DFT results

When MnPdNiGe (F-43m) is calculated with GGA-PBE, the density of states within about 0.2 eV of the Fermi level is 0.581 states/eV per atom, the mean Fermi velocity is 4.800 10⁵ m/s, the spin polarisation near the Fermi level is -17.23 % and the largest spin moment on one atom is 3.664 μB.
When Heusler LuCu2In (Fm-3m) is calculated with PBE+D3(BJ), the density of states within about 0.2 eV of the Fermi level is 0.329 states/eV per atom and the mean Fermi velocity is 7.237 10⁵ m/s.
When Pt2PdNiSi4 (Pm) (pressurized to 8 GPa) is calculated with DFT-LDA, the density of states within about 0.2 eV of the Fermi level is 0.264 states/eV per atom.
We ran PW91 on C15 ScIr2 (ε_biax = +0.8% in the (110) plane) and found that its density of states within about 0.2 eV of the Fermi level is 0.668 states/eV per atom.
We ran revPBE on AlCu (R-3m) and found that its density of states within about 0.2 eV of the Fermi level is 0.322 states/eV per atom, its mean Fermi velocity is 9.440 10⁵ m/s, its Drude plasma energy (mean over directions) is 8.278 eV, its Drude plasma energy (in the basal plane) is 8.673 eV, its Drude plasma energy (along c) is 7.424 eV and its resistivity times mean free path, ρλ (mean over directions) is 7.808 10⁻¹⁶ Ω m².
When AgAl (R-3m) (initial structure: CuPt type) is calculated with r2SCAN meta-GGA, the density of states within about 0.2 eV of the Fermi level is 0.309 states/eV per atom and the energy relative to the Cmmm structure is -58.09 meV/atom.
When BaMnGe (P4/nmm) is calculated with r2SCAN meta-GGA, the density of states within about 0.2 eV of the Fermi level is 0.308 states/eV per atom and the largest spin moment on one atom is 3.877 μB. Experimentally, BaMnGe (P4/nmm) has an ordered moment of 3.7 μB (powder, for Mn, neutron diffraction).
When VTiGe2Si2 (F222) (cell parameters taken from HfTiGe2Si2) is calculated with r2SCAN meta-GGA, the density of states within about 0.2 eV of the Fermi level is 0.406 states/eV per atom.
When GaBPAs (P3m1) (-1.6% biaxial strain in the (0001) plane) is calculated with GGA-PBEsol, the density of states within about 0.2 eV of the Fermi level is 0.149 states/eV per atom, the energy relative to the unstrained cell is 5.689 meV/atom and the mean in-plane stress, positive in tension is -3.433 GPa.
When a nanosheet of HfSnSSe3 is calculated with r2SCAN meta-GGA, the density of states within about 0.2 eV of the Fermi level is 0.114 states/eV per atom.
We ran r²SCAN+rVV10+SOC on Ti6BC3 (Amm2) and found that its density of states within about 0.2 eV of the Fermi level is 0.788 states/eV per atom.
When PtAu (P-6m2) is calculated with GGA-PBE (remark: doubtful), the density of states within about 0.2 eV of the Fermi level is 0.489 states/eV per atom.
When NiSBr (Pmmn) (cell parameters taken from CrSBr) is calculated with DFT-LDA, the density of states within about 0.2 eV of the Fermi level is 0.610 states/eV per atom.
We ran rVV10 on ordered W0.25Mo0.75 (P2/m) (+1.5% [100] uniaxial strain) and found that its density of states within about 0.2 eV of the Fermi level is 0.581 states/eV per atom, its mean Fermi velocity is 6.851 10⁵ m/s, its energy relative to the unstrained cell is 3.004 meV/atom and its uniaxial stress, positive in tension is 4.109 GPa.
When CeZn5 (P6/mmm) is calculated with DFT-LDA (remark: doubtful), the density of states within about 0.2 eV of the Fermi level is 1.195 states/eV per atom and the spin polarisation near the Fermi level is 53.02 %.
We ran DFT-LDA on CrSe (P6_3mc) and found that its density of states within about 0.2 eV of the Fermi level is 0.723 states/eV per atom, its mean Fermi velocity is 2.991 10⁵ m/s, its spin polarisation near the Fermi level is 100 % and its largest spin moment on one atom is 4.123 μB. When CrSe (P63/mmc) is measured, the ordered moment is 2.9 μB (powder, for Cr, in the basal plane, neutron diffraction).
We ran GGA-PBE on Co2RuNi (P-6m2) (remark: not the ground state) and found that its density of states within about 0.2 eV of the Fermi level is 1.385 states/eV per atom, its mean Fermi velocity is 2.547 10⁵ m/s, its spin polarisation near the Fermi level is -46.11 %, its largest spin moment on one atom is 1.429 μB, its Drude plasma energy (mean over directions) is 5.563 eV and its Drude plasma energy (in the basal plane) is 6.046 eV.
When InBP2 (P-3m1) is calculated with DFT-LDA, the density of states within about 0.2 eV of the Fermi level is 0.345 states/eV per atom.
When WC-type MoN (P-6m2) (+2.4% biaxial strain in the (0001) plane, other dimensions held) is calculated with r2SCAN meta-GGA, the density of states within about 0.2 eV of the Fermi level is 0.569 states/eV per atom, the mean Fermi velocity is 6.034 10⁵ m/s, the energy relative to the unstrained cell is 27.79 meV/atom and the mean in-plane stress, positive in tension is 17.47 GPa.
When Ta2Zr3CN4 (I4/mmm) is calculated with GGA-PBE, the density of states within about 0.2 eV of the Fermi level is 0.307 states/eV per atom.
When Ba2FeTaO6 (P4/mmm) is calculated with GGA-PBE (remark: doubtful: the average over energy may be far from the value at the Fermi level itself, and can even change the other way), the density of states within about 0.2 eV of the Fermi level is 0.233 states/eV per atom and the spin polarisation near the Fermi level is -57.90 %.
When ordered W0.125Mo0.875 (P2/m) is calculated with revPBE, the density of states within about 0.2 eV of the Fermi level is 0.632 states/eV per atom.
When antiperovskite MnFe3N (-3% strain along [110], no Poisson relaxation) is calculated with revPBE, the density of states within about 0.2 eV of the Fermi level is 1.528 states/eV per atom, the spin polarisation near the Fermi level is -13.54 % and the largest spin moment on one atom is 3.228 μB.
We ran GGA-PBE on Ni3Al4 (R-3m) and found that its density of states within about 0.2 eV of the Fermi level is 0.573 states/eV per atom.
We ran DFT-LDA on TaSF2 (P4/mmm) (ε_biax = -1% in the (001) plane) and found that its density of states within about 0.2 eV of the Fermi level is 0.403 states/eV per atom, its mean Fermi velocity is 5.599 10⁵ m/s, its energy relative to the unstrained cell is 3.786 meV/atom and its mean in-plane stress, positive in tension is -3.455 GPa.
When fcc Pt is calculated with GGA-PBE, the density of states within about 0.2 eV of the Fermi level is 1.872 states/eV per atom, the mean Fermi velocity is 4.141 10⁵ m/s, the shear modulus (Hill average) is 63.29 GPa, the Young's modulus (Hill average) is 175.1 GPa, the elastic constant C11 is 313.6 GPa and the elastic constant C12 is 218.0 GPa. In the lab, it shows a shear modulus of 61 GPa (fcc), a Young's modulus of 171 GPa (fcc, 293 K, static), a C11 of 347 GPa (fcc) and a C12 of 250.7 GPa (single crystal, 300 K).
We ran GGA-PBEsol on Ag3In4Sn (Pm) (+2% [001] uniaxial strain) and found that its density of states within about 0.2 eV of the Fermi level is 0.367 states/eV per atom, its energy relative to the unstrained cell is 0.947 meV/atom and its uniaxial stress, positive in tension is 0.672 GPa.
We ran DFT-LDA on TaWRe (Amm2) and found that its density of states within about 0.2 eV of the Fermi level is 0.522 states/eV per atom.
We ran GGA-PBEsol on BaPt5 (P6/mmm) (ε_biax = +1% in the (11-20) plane) and found that its density of states within about 0.2 eV of the Fermi level is 0.632 states/eV per atom, its energy relative to the unstrained cell is 3.575 meV/atom and its mean in-plane stress, positive in tension is 2.861 GPa.
When PbTi2ZrO6 (P4/mmm) is calculated with GGA-PBEsol, the density of states within about 0.2 eV of the Fermi level is 0.530 states/eV per atom, the spin polarisation near the Fermi level is 34.94 % and the largest spin moment on one atom is 0.505 μB.
We ran GGA-PBEsol on Ti2W3CN4 (P3m1) and found that its density of states within about 0.2 eV of the Fermi level is 0.393 states/eV per atom.
We ran DFT-LDA on β-Co and found that its density of states within about 0.2 eV of the Fermi level is 1.160 states/eV per atom, its mean Fermi velocity is 3.680 10⁵ m/s, its spin polarisation near the Fermi level is -66.71 % and its largest spin moment on one atom is 1.610 μB. As measured, Co (cubic close-packed (fcc), nanocrystalline, Fm-3m) has an ordered moment of 1.8 μB (film, 21.6 nm, for Co, 300 K, SQUID magnetometry).